- NiCu2Al5 (space group Pmm2, no. 25): PET-OMat-S (machine-learned potential) volume per atom 14.0 Å³/atom
- W (tungsten) (space group Fm-3m, no. 225): GGA-PBEsol volume per atom 16.0 Å³/atom; vs experimental value: W (Im-3m): volume = 15.85 Å³/atom (298 K, diffraction)
- ZrNbN2 (space group P3m1, no. 156): GGA-PBE volume per atom 11.4 Å³/atom
- Tl6VNbO8 (space group Amm2, no. 38), -1.6% biaxial strain parallel to (001): GGA-PBE volume per atom 21.6 Å³/atom
- HfZr2TiO8 (space group Pmm2, no. 25): GGA-PBEsol volume per atom 10.7 Å³/atom
- HfGeSi2O8 (space group C2/m, no. 12): PET-MAD-S 1.6 (machine-learned potential) volume per atom 9.3 Å³/atom
- ordered InSe0.5S0.5 (space group P-6m2, no. 187): rev-vdW-DF2 volume per atom 28.5 Å³/atom
- InAlO3 (space group R3c, no. 161), +4.5% biaxial strain parallel to (11-20): GGA-PBEsol volume per atom 10.9 Å³/atom
- ordered CdTe0.25Se0.75 (space group P-43m, no. 215): PET-OMAD-S (machine-learned potential) volume per atom 29.6 Å³/atom
- HfTe2 (hafnium ditelluride) (space group P-3m1, no. 164): PBE+D3(BJ) volume per atom 28.6 Å³/atom
- ordered InAs0.5Sb0.5 (space group Cm, no. 8): PET-OMat-S (machine-learned potential) volume per atom 26.4 Å³/atom
- MgGeN2 (magnesium germanium nitride) (space group P3m1, no. 156): r²SCAN volume per atom 11.9 Å³/atom
- CoCuAl (space group Imma), at 12 GPa: EAM (force field) volume per atom 12.6 Å³/atom
- vacancy-ordered double perovskite Cs2SnCl6 (space group Fm-3m): r²SCAN volume per atom 31.7 Å³/atom; vs experimental value: volume = 30.77 Å³/atom (diffraction)
- VSSe (space group P-6m2, no. 187), -1% biaxial strain parallel to (0001): PBE+D3(BJ) volume per atom 17.5 Å³/atom
- Sc2InAl3N6 (space group Cm, no. 8), -4.5% biaxial strain parallel to (001): PET-OMat-S (machine-learned potential) volume per atom 10.2 Å³/atom
- FeSi-type RuGe, 3 GPa: r²SCAN volume per atom 14.1 Å³/atom
- Ta2NbW2C5 (space group C2/m, no. 12), uniaxial strain ε = +0.75% along [001]: GGA-PBEsol volume per atom 10.7 Å³/atom
- TaW3C2 (space group P6_3/mmc, no. 194), -1.5% biaxial strain parallel to (10-10): PET-OMat-S (machine-learned potential) volume per atom 12.8 Å³/atom
- Cu2InAlO4 (space group C2/m, no. 12), uniaxial strain ε = +0.8% along [010]: PET-MAD-S 1.6 (machine-learned potential) volume per atom 11.8 Å³/atom
- wurtzite boron phosphide: GGA-PBE volume per atom 11.7 Å³/atom; vs experimental value: BP (F-43m): volume = 11.77 Å³/atom (diffraction)
- Sn2Cd2Se3Te (space group P4/mmm, no. 123): LDA volume per atom 24.9 Å³/atom
- 2H-WS2 (space group P63/mmc): rVV10 volume per atom 18.6 Å³/atom; vs experimental value: volume = 17.68 Å³/atom (diffraction)
- CrTaO2S2 (space group Cmmm): GGA-PBE volume per atom 14.6 Å³/atom
- Pt2Zn3 (space group P6_3/mmc, no. 194): GGA-PBEsol volume per atom 16.8 Å³/atom
- SnSSe (space group P-3m1, no. 164), +0.5% biaxial strain parallel to (0001): PET-MAD-S 1.6+D3(BJ) (machine-learned potential) volume per atom 24.6 Å³/atom
- ordered W0.5Mo0.5O3 (space group P4/mmm, no. 123): GGA-PBE volume per atom 13.9 Å³/atom
- hexagonal gallium telluride (space group P6_3/mmc, no. 194): rev-vdW-DF2 volume per atom 30.8 Å³/atom; vs experimental value: GaTe (C2/m): volume = 29.94 Å³/atom (diffraction)
- C49-titanium disilicide: PET-MAD-S 1.6 (machine-learned potential) volume per atom 14.1 Å³/atom; vs experimental value: TiSi2 (Fddd): volume = 14.14 Å³/atom (diffraction)
- ordered Sn0.25Si0.75C (space group P3m1, no. 156): GGA-PBEsol volume per atom 11.7 Å³/atom
- VTaNbC3 (space group C2/m, no. 12), C2/m site ordering, fraction of unlike pairs = 67%: GGA-PBEsol volume per atom 10.3 Å³/atom
- simple cubic germanium (space group Pm-3m, no. 221): SevenNet-l3i5 (machine-learned potential) volume per atom 19.5 Å³/atom; vs experimental value: Ge (Fd-3m): volume = 22.63 Å³/atom (diffraction)